Task: estimate the LDA result for IrNiCu (I4mm, No. 107).
Answer: average volume per atom 11.7 A^3/atom

Task: estimate the PBEsol result for RhCoP (P4/nmm, No. 129).
Answer: average volume per atom 11.6 A^3/atom

Q: What does LDA give for GeAs$_{4}$STe$_{6}$ (P$\bar{3}$m1, No. 164)?
A: The average volume per atom is 25.3 A^3/atom.

Q: What does MACE-MPA-0 (machine-learned potential) give for Mn$_{2}$AlB$_{2}$ MAB phase (ε$_{biax}$ = +3% in the (001) plane)?
A: The average volume per atom is 9.4 A^3/atom.
In experiments on unstrained Mn2AlB2 (Cmmm), the volume is 9.35 Å³/atom (diffraction).

Q: What does r2SCAN give for Cs$_{3}$H$_{2}$I (P$\bar{3}$m1, No. 164)?
A: The average volume per atom is 40.7 A^3/atom.

Q: What does HSE06 give for Y$_{2}$Sc$_{2}$Ge$_{2}$N (I4/mmm, No. 139)?
A: The average volume per atom is 19.9 A^3/atom.

Task: estimate the PBEsol result for chalcopyrite ZnSiAs2 (I-42d) (at 6 GPa).
Answer: average volume per atom 20.0 A^3/atom

Task: estimate the r²SCAN+rVV10 result for Mg$_{6}$NPAs$_{2}$ (Fm$\bar{3}$m, No. 225).
Answer: average volume per atom 17.9 A^3/atom

Task: estimate the HSE06 result for Rh2O3(II)-type In$_{2}$O$_{3}$ (ε$_{biax}$ = -1.5% in the (010) plane).
Answer: average volume per atom 12.1 A^3/atom
In experiments on unstrained In2O3 (R-3c), the volume is 12.61 Å³/atom (diffraction).

Q: What does r2SCAN give for BaBi$_{2}$ZrO$_{6}$ (R$\bar{3}$, No. 148) (pressurized to 3 GPa)?
A: The average volume per atom is 16.8 A^3/atom.

Q: What does vdW-DF give for BaIr (R-3m) (remark: doubtful)?
A: The average volume per atom is 36.4 A^3/atom.

Q: What does r²SCAN+D3(BJ) give for Y$_{3}$ScO$_{6}$ (R$\bar{3}$, No. 148)?
A: The average volume per atom is 14.0 A^3/atom.

Q: What does vdW-DF2 give for Y$_{2}$WN$_{4}$ (Fddd, No. 70)?
A: The average volume per atom is 16.0 A^3/atom.

Q: What does OFR2 give for AlB2-type HfB$_{2}$ (P6/mmm, No. 191) (ε$_{biax}$ = +0.75% in the (10$\bar{1}$0) plane)?
A: The average volume per atom is 10.0 A^3/atom.
Experimentally, unstrained HfB2 (P6/mmm) has a volume of 9.90 Å³/atom (diffraction).

Q: What does PBEsol give for ordered Hg$_{0.25}$Zn$_{0.75}$S$_{0.25}$Se$_{0.75}$ (P3m1, No. 156)?
A: The average volume per atom is 23.0 A^3/atom.

Task: estimate the MS-B86bl result for Zr$_{6}$PtSb$_{2}$ (P$\bar{6}$2m, No. 189) (ε$_{biax}$ = +1.2% in the (11$\bar{2}$0) plane).
Answer: average volume per atom 22.2 A^3/atom

Task: estimate the PBEsol result for ordered LiTaSe$_{0.5}$S$_{1.5}$ (P3m1, No. 156) (uniaxially strained by -0.75% along [1$\bar{1}$00]).
Answer: average volume per atom 15.8 A^3/atom

Task: estimate the HSE06 result for LiScRhAs (F$\bar{4}$3m, No. 216).
Answer: average volume per atom 14.5 A^3/atom

Task: estimate the PBEsol result for β-Ge$_{3}$N$_{4}$ (pressurized to 15 GPa).
Answer: average volume per atom 11.5 A^3/atom

Q: What does PBEsol give for NaLiSnO$_{3}$ (C2, No. 5)?
A: The average volume per atom is 13.5 A^3/atom.

Q: What does MS-PBEl give for GaBAsSb (P3m1) (remark: doubtful: the cell isn't fully relaxed)?
A: The average volume per atom is 20.9 A^3/atom.

Q: What does HSE06 give for ordered BaZn$_{2}$AlSi$_{0.5}$Ge$_{0.5}$ (Amm2, No. 38)?
A: The average volume per atom is 22.0 A^3/atom.

Task: estimate the PBEsol result for Sc2O (P-3m1).
Answer: average volume per atom 15.2 A^3/atom

Task: estimate the r2SCAN result for HgF$_{2}$ (Pnma, No. 62).
Answer: average volume per atom 13.0 A^3/atom
When HgF2 (Fm-3m) is measured, the volume is 14.17 Å³/atom (diffraction).

Q: What does LDA give for AgCuTlInSe$_{4}$ (I$\bar{4}$, No. 82)?
A: The average volume per atom is 25.6 A^3/atom.

Q: What does r2SCAN give for CaPbHf$_{2}$O$_{6}$ (Imm2, No. 44) (ε$_{biax}$ = +2% in the (100) plane)?
A: The average volume per atom is 13.7 A^3/atom.

Q: What does HSE06+D3(BJ) give for AgGaP$_{2}$Se$_{4}$S$_{2}$ (C2, No. 5)?
A: The average volume per atom is 21.5 A^3/atom.

Task: estimate the PBEsol+D3(BJ) result for ordered Cd$_{0.2}$Zn$_{0.8}$O (R3m, No. 160).
Answer: average volume per atom 12.4 A^3/atom

Task: estimate the r²SCAN+D3(BJ) result for ZrTe$_{2}$Cl$_{2}$ (C2/m, No. 12).
Answer: average volume per atom 27.9 A^3/atom

Task: estimate the r2SCAN result for ScGaAlN3 (P3m1).
Answer: average volume per atom 9.7 A^3/atom

Q: What does optB86b-vdW give for CaPtAs$_{2}$O$_{8}$ (C2/m, No. 12) (ε$_{biax}$ = +2% in the (001) plane)?
A: The average volume per atom is 13.2 A^3/atom.

Task: estimate the r²SCAN-L result for CaGa$_{2}$SiN$_{4}$ (I$\bar{4}$2m, No. 121) (pressurized to 6 GPa).
Answer: average volume per atom 11.3 A^3/atom